MS-PBEl gives scandium indium sulfide (ScInS2) (R-3m) a volume per atom of 23.3 Å³/atom. hybrid DFT (HSE06) predicts that ordered Sn0.25Si0.75 (P2/m) has a calculated E_g^dir of 0.615 eV. DFT-PBEsol gives Rh2CuZn3 intermetallic (Cmmm) (remark: without LO-TO splitting) a highest Γ-point phonon frequency of 258 cm⁻¹. DFT-PBEsol predicts that beryllium magnesium telluride (BeMg3Te4) (I-42m) has a ΔH_f of -0.68 eV atom⁻¹. M06-SX predicts that barium yttrium zinc germanide (BaYZn2Ge2) (P-3m1) has a density of states within about 0.2 eV of the Fermi energy of 0.461 states/eV per atom. hybrid DFT (HSE06) predicts that ordered AgIn0.5Al0.5SSe (C2) has a volume per atom of 24.7 Å³/atom. DFT (r2SCAN) predicts that HfCr5Ga2 intermetallic (P-4m2) has a volume per atom of 13.2 Å³/atom. r²SCAN+D3(BJ)-ATM gives strontium calcium tin oxide (SrCaSnO4) (Pmc2_1) a ΔH_f of -2.72 eV atom⁻¹. PET-MAD-S 1.6 (machine-learned potential) gives LiCuAl2SeTe3 (P1) a bulk modulus K of 43 GPa. DFT (r2SCAN) gives Ba2OsBiO6 (R-3) (at 3 GPa) (remark: not the ground state) a volume per atom of 15.1 Å³/atom. r²SCAN+D3(BJ) gives Pt3STe3Se2 (R3) (remark: doubtful: the cell and its end members may not have kept one structure) an E_mix (ref. Pt3SSe5 and Pt3STe5, both R3) of 8.876 meV atom⁻¹. AK13 predicts that sodium silver zirconium sulfide (NaAg3ZrS4) (P-43m) (remark: doubtful) has a CBM effective mass of 4.27 m0. hybrid DFT (HSE06) gives tin lead oxide (Sn2PbO6) (Cm) a bulk modulus K of 129 GPa. HISS gives Zr3SiSe (Cmcm) a volume per atom of 20.4 Å³/atom. mTASK predicts that Ba2AuAs (R3m) has a calculated VBM–CBM gap of 1.88 eV. MACE-MPA-0 (machine-learned potential) predicts that Be2SnSiP4 (I-4) (+1% biaxial strain in the (001) plane) has a volume per atom of 18.5 Å³/atom. MACE-MPA-0 (machine-learned potential) predicts that Mg4Se3O (P-43m) has a lowest zone-center optical phonon frequency (negative if imaginary) of 81.56 cm⁻¹. r²SCAN+D3(BJ)-ATM predicts that Ba2CdTeO6 (R-3) (+3.6% biaxial strain in the (0001) plane, other dimensions held) has a low-frequency dielectric constant of 21.7. DFT (r2SCAN) predicts that SrAg5 (F-43m) has a density of states within about 0.4 eV of the Fermi energy of 0.426 states/eV per atom. hybrid DFT (HSE06) predicts that magnesium beryllium selenide (Mg3BeSe4) (P-43m) (remark: doubtful: it includes the strain energy of another functional's geometry) has a ΔH_f of -1.25 eV atom⁻¹. PET-OMAD-S (machine-learned potential) gives tungsten selenide (WSe3) (Pm-3m) (+0.8% isotropic strain within the (001) plane) a strain energy per atom of 2.461 meV atom⁻¹ and a mean in-plane normal stress in the tension-positive convention of 1.612 GPa. r²SCAN+rVV10 gives niobium oxide (Nb2O5) (C2/m) (uniaxial strain ∥ [100]: +0.8%) (remark: doubtful: it relaxed to a cell whose proportions differ from the given one's by over 8%) a volume per atom of 16.6 Å³/atom. Experiment gives unstrained Nb2O5 (C2/m) a volume of 14.64 Å³/atom (diffraction). r²SCAN+D3(BJ) gives CuAgS (C2/m) a density of states within about 0.4 eV of the Fermi energy of 0.140 states/eV per atom and an ω_max(Γ) of the simulation cell of 288.3 cm⁻¹. DFT (LDA) gives barium calcium zinc selenide (BaCaZnSe3) (Cmcm) a CBM effective mass of 0.40 m0.